Calculated properties

Crystal	Symmetry	Case	Method	Remark	Result	measured
Bi<sub>3</sub>S<sub>4</sub>Cl	P2<sub>1</sub>/m	-	DFT-r2SCAN	-	density 4.97 g/cm³; energy above competing phases 32 meV/atom; cohesive energy 3.00 eV/atom	-
NbSe<sub>2</sub>	P6<sub>3</sub>/mmc	-	r2SCAN, from the optical spectrum	-	plasma energy of the free electrons 3.20 eV	plasma energy 2.71 eV (in the basal plane, conductivity sum rule to 8)
Mo<sub>2</sub>TaS<sub>6</sub>	P6<sub>3</sub>/mcm	-	linear response in PBEsol	-	electron-phonon coupling λ 0.39	-
CaSiTeO<sub>6</sub>	P-31c	-	DFT-r2SCAN	-	density 4.55 g/cm³; energy above competing phases 8 meV/atom; cohesive energy 5.20 eV/atom	-
Mg<sub>4</sub>P<sub>6</sub>N<sub>12</sub>Te	I-43m	-	DFT-r2SCAN	-	volume 13 Å³ per atom	-
TiGe<sub>3</sub>O<sub>8</sub>	Immm	bands: hse06, direction: fastest, kelvin: 300, field: 300, length: 50	ensemble Monte Carlo (on r2SCAN's valleys corrected by HSE06)	with couplings borrowed from higher states	maximum drift velocity of electrons 1.14 10⁷ cm/s; field at which electrons reach 90% of their maximum velocity 940 kV/cm; drift velocity of electrons at 300 kV/cm 0.74 10⁷ cm/s; mean energy of electrons at 300 kV/cm 0.061 eV; mean velocity of electrons over their first 50 nm at 300 kV/cm 0.73 10⁷ cm/s; electron mobility along the field by Monte Carlo 52 cm²/(V s)	-
Ge<sub>4</sub>Se<sub>3</sub>S	P-1	-	r2SCAN+D4	-	bulk modulus 26 GPa	-
Ru<sub>2</sub>NiTe<sub>6</sub>	P-3	-	DFT-r2SCAN	-	bulk modulus 89 GPa	-
Na3SnBi2	Pmma	-	r2SCAN+rVV10	-	density 6.21 g/cm³; energy above competing phases 34 meV/atom; cohesive energy 2.32 eV/atom; states at Fermi level 0.33 per eV per atom	-
AlNOF<sub>4</sub>	Pc	-	r2SCAN+rVV10	-	volume 11 Å³ per atom	-
ReHfK<sub>2</sub>O<sub>6</sub>	R-3m	-	r2SCAN+rVV10, from the Fermi surface	-	mean plasma frequency 1.29 eV	-
Ta<sub>7</sub>HfGe<sub>8</sub>As<sub>7</sub>Se	P4mm	-	DFT-r2SCAN	-	volume 17 Å³ per atom	-
PaLaO<sub>4</sub>	R-3m	temperature: 300	Boltzmann equation in r2SCAN	-	mean lattice thermal conductivity in r2SCAN at 300 K 9.3 W/(m K); lattice thermal conductivity in its worst direction at 300 K by the Boltzmann equation in r2SCAN 9.17 W/(m K); ratio of the best direction's lattice thermal conductivity to the worst's at 300 K by the Boltzmann equation in r2SCAN 1.05; mean width of the phonons, as a share of their frequency, at 300 K by the Boltzmann equation in r2SCAN 1.94 %; share of the lattice thermal conductivity that is tunnelling between modes at 300 K by the Boltzmann equation in r2SCAN 3.24 %	-
Al<sub>2</sub>S<sub>3</sub>	Cc	-	a fit to the RPA's screening (on r2SCAN's bands)	-	inverse range of the screening 1.23 Å⁻¹	-
In3SnO6	Ia-3	-	r2SCAN+rVV10	-	least plasma energy over polarisations 3.13 eV; ratio of the second-greatest to the greatest of the three principal plasma energies 1; share of sunlight that a flat surface absorbs 57 %; transmittance of daylight through a film 10 nm thick 97 %; plasmonic quality −ε1/ε2 at 633 nm 0.00; reflectance at 633 nm 3 %	-
BiGe<sub>2</sub>O<sub>6</sub>	P-31m	-	r2SCAN+rVV10	-	plasma frequency along a 2.65 eV; plasma frequency along b 2.65 eV; plasma frequency along c 3.43 eV; highest plasma frequency of any direction 3.43 eV	-